We ran GFN1-xTB (tight binding) on In<sub>5</sub>Al<sub>2</sub>P<sub>4</sub>As<sub>3</sub> [R3m, #160] (+1.6% isotropic strain within the (0001) plane) and found that its average volume per atom is 25 A^3/atom.

We ran PET-MAD-S 1.6 (machine-learned potential) on Y<sub>3</sub>Sc<sub>3</sub>PtSi<sub>2</sub> [P-62m, #189] and found that its Voigt–Reuss–Hill shear modulus is 37.48 GPa, its Hill Young's modulus E<sub>H</sub> is 96.96 GPa, its elastic stiffness constant C<sub>11</sub> is 119.2 GPa, its elastic stiffness constant C<sub>12</sub> is 52.79 GPa, its elastic stiffness constant C<sub>13</sub> is 62.33 GPa and its elastic stiffness constant C<sub>33</sub> is 110.7 GPa.

We ran WC on SrInAlGe<sub>2</sub> [P3m1, #156] and found that its DOS near E<sub>F</sub> (about ±0.2 eV) is 0.131 states/eV per atom.

We ran r2SCAN+D3(BJ) on Ir4SO3Cl4 [P3m1] and found that its enthalpy of formation is -0.4 eV/atom.

When In<sub>3</sub>P<sub>2</sub>Sb [P-4m2, #115] is calculated with HSE06 (remark: without LO-TO splitting), the maximum zone-center phonon frequency (no LO-TO splitting) is 318 cm^-1. Measurements on In3P2Sb (alloy, F-43m) find a highest zone-centre phonon of 295 cm⁻¹ (film, room-temperature Raman scattering).

When CdZr<sub>3</sub>N [Pmmm, #47] is calculated with HSE06, the average volume per atom is 19 A^3/atom.

We ran vdW-DF2 on SrO [P6<sub>3</sub>/mmc, #194] and found that its average volume per atom is 22 A^3/atom. Measurements on SrO (Fm-3m) find a volume of 17.18 Å³/atom (diffraction).

We ran PBEsol on TaCoSi [F-43m, #216] and found that its Voigt–Reuss–Hill shear modulus is 120.5 GPa, its Hill Young's modulus E<sub>H</sub> is 305.6 GPa, its elastic stiffness constant C<sub>11</sub> is 375.3 GPa, its elastic stiffness constant C<sub>12</sub> is 141.4 GPa and its elastic stiffness constant C<sub>44</sub> is 123.0 GPa.